NbReS₄, sheet, biaxially strained in plane by +0.8%
functional: DFT-LDA
calculated band-gap energy: 1.05 eV

In₃GaAs₄ (space group #160)
functional: GGA-PBEsol
formation energy: -0.23 eV per atom

Ag₃NbS₄ (space group #215)
functional: r²SCAN
Voigt–Reuss–Hill shear modulus: 11.60 GPa
VRH-averaged elastic modulus E: 30.21 GPa
C11: 55.76 GPa
C12: 10.25 GPa
C44: 7.13 GPa

spinel MnCr₂S₄
functional: HSE
remark: not the ground state
magnetic moment per atom: 1.57 μB per atom
observed: saturation moment per atom = 0.181 μB (spinel, 4.2 K, at 10 kOe)

GaAl3O6 (space group R-3)
functional: GW (G0W0 from PBE)
calculated band-gap energy: 7.02 eV
observed: GaAl3O6 (alloy, R-3c): band gap = 7.88 eV (film, XPS energy-loss onset)

laurite (RuS₂), 3 GPa
functional: r²SCAN
remark: without LO-TO splitting
highest optical phonon frequency at Γ: 441 cm^-1

SbSBr (space group #62), ε_biax = +1.2% in the (100) plane
functional: PBE0@PBE
calculated minimum vertical band gap: 3.163 eV
observed: unstrained SbSBr (SbSI type, Pnma): band gap = 2.22 eV

InP, +2% (001) biaxial strain, out-of-plane dimension fixed
functional: PET-OMat-S+D3(BJ) (machine-learned potential)
remark: without LO-TO splitting
highest optical phonon frequency at Γ: 282 cm^-1
observed: unstrained InP (zincblende, F-43m): highest zone-centre phonon = 308.2 cm⁻¹ (4.2 K, quoted from earlier work)

GaAs
functional: PET-MAD-S 1.6 (machine-learned potential)
atomic volume: 22.8 Å³/atom
observed: volume = 22.59 Å³/atom (diffraction)

Si₆Ge₃CSn₂ (space group #8), ε_biax = -0.75% in the (001) plane
functional: PET-MAD-S 1.6 (machine-learned potential)
ΔE vs. the undeformed cell: 1.233 meV atom⁻¹
mean in-plane normal stress in the tension-positive convention: -1.230 GPa

Co₄V₂O₉ (space group #165)
functional: r²SCAN
magnetic moment per atom: 0.00 μB per atom

Mg₂TiHfO₆ (space group #146)
functional: GGA-PBEsol
formation energy: -3.18 eV per atom

DyLaNi2C4 (space group Amm2)
functional: GGA-PBEsol
formation energy: -0.35 eV per atom

β-Si₃N₄, +2% (0001) biaxial strain, out-of-plane dimension fixed
functional: GFN1-xTB (tight binding)
direction-averaged hole mass mh (harmonic mean): 1.805 m_0
ΔE vs. the undeformed cell: 13.04 meV atom⁻¹
mean in-plane normal stress in the tension-positive convention: 8.830 GPa

HgZn₅Se₆ (space group #6)
functional: mBJ
calculated band-gap energy: 1.90 eV

In2Sb2Se3Te3 (space group Imm2)
functional: PET-MAD-S 1.6 (machine-learned potential)
remark: without LO-TO splitting
highest optical phonon frequency at Γ: 159 cm^-1